Calculated properties

formula & space group & functional & result & measured \\
\hline
Rb$_{3}$AgPb$_{4}$ & Pmmn & hybrid DFT (HSE06) & theoretical minimum vertical gap between the valence and conduction bands 0.87 eV; bandgap calculated with spin–orbit coupling (SOC) 0.70 eV & - \\
PdAsSe & Pbcn & HSE06+D3 & theoretical minimum vertical gap between the valence and conduction bands 1.23 eV; bandgap calculated with spin–orbit coupling (SOC) 1.11 eV; ρ 7.15 g/cm³; energy relative to the most stable decomposition products 17 meV per atom & PdAsSe (kalungaite, Pa-3): density 7.59 g/cm³ (calculated from X-ray cell, natural mineral) \\
ordered CdTe$_{0.5}$S$_{0.5}$ & Cm & hybrid DFT (HSE06) & theoretical minimum vertical gap between the valence and conduction bands 1.42 eV; bandgap calculated with spin–orbit coupling (SOC) 1.29 eV & - \\
Bi$_{3}$AsTe$_{3}$ & R3m & HSE06+D3 & theoretical minimum vertical gap between the valence and conduction bands 0.17 eV; bandgap calculated with spin–orbit coupling (SOC) 0.00 eV; ρ 8.46 g/cm³; energy relative to the most stable decomposition products 27 meV per atom & - \\
trilithium hexahydroaluminate (Li$_{3}$AlH$_{6}$) & R-3 & hybrid DFT (HSE06) & theoretical minimum vertical gap between the valence and conduction bands 4.91 eV; ρ 1.04 g/cm³; energy relative to the most stable decomposition products -14 meV per atom & density 1.02 g/cm³ \\
Rb$_{4}$YBi(IO$_{3}$)$_{10}$ & C2 & r2SCANh & theoretical minimum vertical gap between the valence and conduction bands 4.38 eV; bandgap calculated with spin–orbit coupling (SOC) 4.03 eV; ρ 5.03 g/cm³; energy relative to the most stable decomposition products 2 meV per atom & - \\
Ba$_{4}$Sb$_{4}$Te$_{11}$ & Pnnm & hybrid DFT (HSE06) & theoretical minimum vertical gap between the valence and conduction bands 1.18 eV & - \\
Lu$_{2}$CdS$_{4}$ & Fd-3m & hybrid DFT (HSE06) & theoretical minimum vertical gap between the valence and conduction bands 2.14 eV; bandgap calculated with spin–orbit coupling (SOC) 2.09 eV & band gap 2.5 eV (powder, 300 K, optical) \\